Calculated properties

With PET-OMat-S (machine-learned potential), we obtain for rhombohedral Bi₂AsTe (space group R3̄m) a mean atomic volume of 30.4 Å^3/atom.
Calculations on rhombohedral ordered Ge₁.₅Si₁.₅N₄ (space group R3) (ε_biax = +1.5% in the (0001) plane, all other strains zero) with GW (G0W0@r2SCAN) yield a calculated E_g (direct) of 4.638 eV.
Calculations on KBiN2 (space group Fd-3m) with PET-OMAD-S (machine-learned potential) (remark: without LO-TO splitting) yield a highest phonon wavenumber at q = 0 (without LO–TO splitting) of 754 cm-1.
With vdW-DF2, we obtain for Lu6TaO12 (space group R-3) (-3% biaxial strain in the (0001) plane) a D(E) averaged from about 0.4 eV below to about 0.4 eV above E_F of 0.422 states/eV per atom.
With HSE06+D3(BJ), we obtain for triclinic C₄H₈N₁₀O₈ (space group P1̄) (remark: doubtful) an effective mass of electrons of 4.06 m₀.
With DFT (r2SCAN), we obtain for tetragonal YCu₂O₄ (space group I4₁/a) a net spin moment of 0.14 Bohr magnetons per atom.
Calculations on tetragonal Re₄Fe₂PtNi₃ (space group P4mm) with PET-OMat-S (machine-learned potential) yield a formation energy from the elements of 0.14 eV per atom.
With hybrid DFT (HSE06), we obtain for trigonal V₂MoO₆ (space group P3̄1m) a largest single-site spin moment (m_max) of 1.587 μ_B.
Calculations on orthorhombic WHfS₄ (space group Cmm2) with r2SCAN+D3(BJ) yield a mean atomic volume of 20.0 Å^3/atom.
With PET-MAD-S 1.6 (machine-learned potential), we obtain for rhombohedral YInF₆ (space group R3̄) a lowest optical-branch frequency at the BZ center (negative for an imaginary mode) of 77.51 cm-1.
Calculations on Sn2GeCdSe4 (space group Pm) with r2SCAN+rVV10 yield a mean atomic volume of 25.5 Å^3/atom.
Calculations on monoclinic In₅GaAs₂Sb₄ (space group Cm) ((010)-plane biaxial strain: +0.5%) with PET-OMat-S (machine-learned potential) yield a strain energy per atom of 0.426 meV atom⁻¹ and a mean in-plane stress (negative in compression) of 0.409 GPa.
With hybrid DFT (HSE06), we obtain for trigonal PbMnWO₆ (space group P312) (spin spiral, turn angle 90°) a largest single-site spin moment (m_max) of 2.959 μ_B.
With HSE06+D3(BJ), we obtain for monoclinic Ta₃SBr₇ (space group Cm) (uniaxial strain ε = +1.5% along [010]) a calculated band gap E_g of 1.59 eV.
Calculations on rhombohedral ordered Hg₀.₂₅Cd₀.₇₅Se₀.₅Te₀.₅ (space group R3m) ((101̄0)-plane biaxial strain: -3%) with SOGGA yield a mean atomic volume of 30.1 Å^3/atom.
Calculations on monoclinic CsSnH (space group P2₁/m) with BEEF-vdW yield a speed of sound (shear waves, polycrystal) of 1.140 km/s and a θ_D from elastic constants of 113.9 K.
With DFT (r2SCAN), we obtain for monoclinic ordered Cd₀.₈Hg₀.₂S₀.₈Te₀.₂ (space group Cm) (ε_biax = +1.6% in the (001) plane, all other strains zero) (remark: doubtful: two programs disagree under PBEsol) a strain energy per atom of 4.553 meV atom⁻¹.
Calculations on orthorhombic PtCuF₄ (space group Immm) with DFT-PBEsol yield a spin polarization P close to the Fermi level of -65.80 % and a largest single-site spin moment (m_max) of 0.387 μ_B.
With TM, we obtain for cubic ZrC₁₂ (space group Fm3̄m) (constrained to the ZrB₁₂ lattice) a D(E) averaged from about 0.4 eV below to about 0.4 eV above E_F of 0.489 states/eV per atom.
Calculations on monoclinic Ge₂Te₅ (space group C2/m) (+1.8% shear deformation between [100] and [010]) with vdW-DF-C09 yield a strain energy per atom of 0.705 meV atom⁻¹ and a σ_shear of 0.389 GPa.
Calculations on orthorhombic Cs₂AuBi (space group Cmcm) ((100)-plane biaxial strain: -1.5%) with GAM yield a reciprocal of the direction-averaged inverse hole effective mass of 1.292 m₀.
Calculations on trigonal Fe₆O (space group P3̄1m) with DFT-PBEsol yield a net spin moment of 2.02 Bohr magnetons per atom.
Calculations on SnS (space group Imm2) (-1% uniaxial strain along [001]) with optB88-vdW yield a mean atomic volume of 25.6 Å^3/atom. When unstrained SnS (Pnma) is measured, the volume is 24.31 Å³/atom (diffraction).
Calculations on rhombohedral Se (space group R3̄m) (P = 2 GPa) with vdW-DF3-opt1 yield a mean atomic volume of 23.8 Å^3/atom. Experimentally, Se (P21/c) at ambient pressure has a volume of 28.47 Å³/atom (173 K, diffraction).